Crystal	Symmetry	System	Method	Result	measured
Ag2BaCu2EuGe4	C222	under uniaxial strain of +1% in the [001] direction	PBEsol	volume 20 Å³ per atom	-
PuSb	Fm-3m	+0.75% biaxial strain in the (001) plane	LDA	electronic DOS in a window of about ±0.2 eV centered on the Fermi energy 4.658 states/eV per atom; average vF 0.606 10⁵ m/s; spin polarisation near the Fermi level 97.54 %; largest local magnetic moment (spin contribution) 4.792 Bohr magnetons; E(ε) − E(0) 2.168 meV/atom; average of the two in-plane principal stresses (tension taken as positive) 1.443 GPa	PuSb (Fm-3m): ordered moment = 0.75 μB (for Pu, at a low temperature, by neutron diffraction, on a single crystal)